G₀W₀@r2SCAN gives Hg2Cd2ZnTe5 in I-4m2 a minimum over k of Ec(k) − Ev(k) in r2SCAN-based G0W0 of 0.89 eV and a difference between the direct and fundamental band gaps (G0W0 from r2SCAN) of 0.00 eV.
r2SCAN+rVV10 gives ScTe2 in Immm a calculated density of 6.15 g/cm³, an energy above the convex hull of competing phases of 56 meV atom⁻¹, a cohesion energy of 4.22 eV atom⁻¹ and a N(EF) of 0.28 per eV per atom.
r2SCAN+U predicts that orthorhombic HoFeO3 has a formation energy from the elements of -2.91 eV atom⁻¹. Experimentally, HoFeO3 (Pnma) has a formation enthalpy of -1389 kJ/mol (compiled experimental thermochemistry).
r²SCAN predicts that Fe5Co6Si in Immm has a max. atomic moment of 3.14 μB, a net magnetization of 2.18 T, an absolute DOS spin polarization at EF of 5 % and an energetic preference for ferromagnetism over the lowest-lying alternative ordering of 157 meV per magnetic atom.
r²SCAN gives the (001) surface of Zr2Al3 in Fdd2 a surface energy σ of 2.06 J/m².
the RPA on the bulk modulus (on r2SCAN's orbitals) gives sanmartinite (ZnWO4) a B_RPA of 145 GPa. Measurements on it find a bulk modulus of 153 GPa (ultrasonic velocities).
r2SCAN+rVV10 gives Ca4N2S in Pnma a net magnetization of 0.00 μ_B/atom.
r2SCAN+U+rVV10 gives Fe3H9S2O15 in P1 a B0 of 61 GPa.
r2SCAN+rVV10 predicts that BaCuTeF in P21/m has a net magnetization of 0.00 μ_B/atom.
r²SCAN predicts that the (112) surface of La2Ni2Ge in Immm (no spin) has a WF of 2.97 eV.
r2SCAN+rVV10 gives BiInO2 in R-3m a calculated density of 8.89 g/cm³, an energy above the convex hull of competing phases of 60 meV atom⁻¹, a cohesion energy of 4.14 eV atom⁻¹ and a N(EF) of 0.13 per eV per atom.
r²SCAN gives Rb2KZn2F7 in I4/mmm a V/N of 15.2 Å3/atom.
r2SCANh predicts that KCo2Se3 in P21/m has a net magnetization of 0.00 μ_B/atom.
r²SCAN gives the (101) surface plane of ErNiSi in Pnma (no spin) a surface energy σ of 1.27 J/m².
r²SCAN gives SrMn2Sb2 in I4/mmm a max. atomic moment of 4.11 μB, a net magnetization of 0.00 T and an energetic preference for ferromagnetism over the lowest-lying alternative ordering of -304 meV per magnetic atom.
r²SCAN gives rutile-type IrO2 a calculated density of 11.70 g/cm³, an energy above the convex hull of competing phases of -246 meV atom⁻¹, a cohesion energy of 5.22 eV atom⁻¹ and a N(EF) of 0.47 per eV per atom. Experimentally, it has a density of 11.7 g/cm³ and a cohesive energy of 4.6736 eV per atom (tetragonal, 0 K).
vdW-DF-cx predicts that Sb4Te3Se3 in Cm has a calculated E_gap of 0.11 eV. When Sb2Se1.5Te1.5 (alloy) is measured, the optical gap is 0.09 eV (optical properties).
r²SCAN predicts that Cu2GeSe2S in Cmc21 has a formation energy from the elements of -0.31 eV atom⁻¹.
r²SCAN gives the (211) surface plane of pseudocubic Si3P4 in P-43m (remark: may be polar) a surface energy σ of 1.02 J/m².
r²SCAN predicts that the (001) surface plane of HfGeO4 in I41/a has an E_vac − E_VBM of 7.88 eV.
r²SCAN gives the (010) surface of CsNiO2 in C2/m a surface energy σ of 0.24 J/m².
r²SCAN gives the (100) surface of Pb2O3 in P21/c an E_vac − E_VBM of 5.66 eV.
r²SCAN gives ThCrB4 in Pbam a G of 188 GPa and a Young's modulus (Y) of 436 GPa.
r²SCAN predicts that ScMnPt6 in P4/mmm has a net magnetization of 0.58 μ_B/atom.
HSE06 gives Na6CeO5 in Cmcm a calculated E_gap of 3.83 eV.
r²SCAN gives Mg2Ni9O13 in Cm a B0 of 192 GPa.
r2SCAN+U predicts that MnSb2O6 in P321 has a V/N of 11.9 Å3/atom. Measurements on MnSb2O6 (P321) find a volume of 11.75 Å³/atom (diffraction).
the RPA on the bulk modulus (on r2SCAN's orbitals) predicts that YNi2In in Pmma has a B_RPA of 95.5 GPa.
r2SCAN+U predicts that hexagonal CsNiF3 in P63/mmc has a V/N of 17.6 Å3/atom. Measurements on it find a volume of 17.60 Å³/atom (diffraction).
r2SCAN+Gutzwiller predicts that MgPd8Sn2 in Immm has a mass enhancement in the Gutzwiller approximation of 1.01, a γ per f.u. (Gutzwiller) of 6.5 mJ/(mol K²) and a single-axis root-mean-square local moment of the most magnetic atom in the Gutzwiller approximation of 0.56 μB.
r²SCAN predicts that ZrTiC2 in R-3m has a B0 of 242 GPa.
r²SCAN predicts that MnNi4 in I4/m has a V/N of 11.1 Å3/atom.